Q: What does SCAN give for CrAlO2Cl2 (space group #25) (under uniaxial strain of +1.5% in the [010] direction)?
A: The net magnetic moment is 0.50 μB per atom.

Task: estimate the PBEsol result for a nanosheet of SbI3 (ε_biax = +0.8% in plane).
Answer: lowest optical phonon at the zone centre (negative if imaginary) 26.39 cm⁻¹

Task: estimate the PBE result for ScCr5Sn2C2 (space group #139).
Answer: net magnetic moment 0.91 μB per atom

Q: What does rev-vdW-DF2 give for Al2NP (space group P-6m2)?
A: The volume is 16.8 Å³ per atom.

As measured, unstrained RuAl (Pm-3m) has a volume of 13.39 Å³/atom (diffraction).
Task: estimate the r2SCAN result for B2 RuAl (space group Pm-3m) (-1.5% biaxial strain in the (001) plane).
Answer: volume 13.0 Å³ per atom

Task: estimate the MACE-MPA-0 (machine-learned potential) result for Sr2TiNbO6 (space group #123).
Answer: elastic constant C44 76.35 GPa

Task: estimate the PBEsol result for fct CoPt (nonmagnetic calculation) (remark: doubtful).
Answer: energy relative to the ferromagnetic start 272.4 meV per Co atom

Task: estimate the PBEsol result for Li2NbBiO6 (space group #146) (R3 ordering, 50% unlike pairs).
Answer: energy relative to the R3 order with 70% unlike pairs 88.42 meV/atom

Measurements on NiCr2O4 (Fd-3m) find a saturation moment per atom of 0.043 μB (spinel).
Q: What does optB88-vdW give for NiCr2O4 (space group #227)?
A: The net magnetic moment is 0.57 μB per atom.

Task: estimate the LDA result for In4C2Ge (space group R3m) (at 8 GPa) (remark: doubtful: the average over energy may be far from the value at the Fermi level itself, and can even change the other way).
Answer: density of states within about 0.2 eV of the Fermi level 0.323 states/eV per atom

Q: What does PBE give for YScInN3 (space group #44)?
A: The volume is 13.2 Å³ per atom.

Experimentally, unstrained GeO2 (rutile structure, P42/mnm) has a density of 6.279 g/cm³ (298 K). Experimentally, unstrained GeO2 (rutile, P42/mnm) has a = 4.39, c = 2.86 Å.
Q: What does PBE give for argutite (GeO2) (ε_biax = +1.5% in the (110) plane)?
A: The lattice constant a is 4.513 Å, the lattice constant c is 2.950 Å, the density is 5.784 g/cm³, the mean distance to the nearest neighbour is 1.918 Å, the shortest distance from O to its first shell of neighbours is 1.911 Å and the longest distance from O to its first shell of neighbours is 1.985 Å.

Q: What does LDA give for WMoS3Se (space group #156)?
A: The volume is 17.6 Å³ per atom.

In the lab, Pd (Fm-3m) shows a shear modulus of 46 GPa, a Young's modulus of 117 GPa (fcc), a C11 of 226 GPa (fcc, single crystal, 298 K), a C12 of 177.1 GPa (single crystal, 293 K, ultrasonic) and a C44 of 71.2 GPa (0 K, low-temperature limit).
Task: estimate the MEAM (force field) result for Pd (space group #225).
Answer: shear modulus (Hill average) 49.76 GPa, Young's modulus (Hill average) 137.6 GPa, elastic constant C11 234.7 GPa, elastic constant C12 176.8 GPa and elastic constant C44 71.53 GPa

Task: estimate the AM05 result for Nb6CN2 (space group #164) (ε_biax = -1% in the (0001) plane).
Answer: calculated band gap 0.00 eV

Q: What does PBEsol give for Ag2AsO3F (space group #15)?
A: The lattice constant a is 9.767 Å, the lattice constant b is 5.354 Å, the lattice constant c is 15.06 Å, the density is 6.063 g/cm³, the mean distance to the nearest neighbour is 1.884 Å and the β of the conventional cell is 95.64 °.

Q: What does MACE-MPA-0 (machine-learned potential) give for Hf2Ag (space group #139) (at 1.5 GPa) (remark: without LO-TO splitting)?
A: The highest zone-center phonon frequency is 151 cm⁻¹.

Q: What does PW91 give for Sr2MnFeO6 (space group #123) (ε_biax = +1.6% in the (100) plane)?
A: The volume is 11.7 Å³ per atom.

Task: estimate the PBEsol result for BaPbSn2O6 (space group #123) (under uniaxial strain of -0.8% in the [110] direction).
Answer: calculated band gap 1.16 eV

Q: What does PET-OMat-S (machine-learned potential) give for Ti3VO8 (space group #8) (ε_biax = +1% in the (001) plane)?
A: The energy relative to the unstrained cell is 2.192 meV/atom and the mean in-plane stress, positive in tension is 2.689 GPa.

Q: What does PBEsol give for NbV2Si6 (space group #21)?
A: The density of states within about 0.2 eV of the Fermi level is 0.512 states/eV per atom.

In experiments on InN (P63mc), the bulk modulus is 140 GPa (wurtzite, X-ray).
Task: estimate the rev-vdW-DF2 result for wurtzite InN.
Answer: bulk modulus 124 GPa

Measurements on unstrained SiC (24-layer polytype, R3m) find a volume of 10.37 Å³/atom (diffraction).
Q: What does PET-OMAD-S+D3(BJ) (machine-learned potential) give for 24R-SiC (under uniaxial strain of -1.2% in the [1-100] direction)?
A: The volume is 10.1 Å³ per atom.

Q: What does revPBE+D3(BJ)-ATM give for ScInN2 (space group #156) (ε_biax = -1% in the (0001) plane) (remark: without LO-TO splitting)?
A: The highest zone-center phonon frequency is 575 cm⁻¹.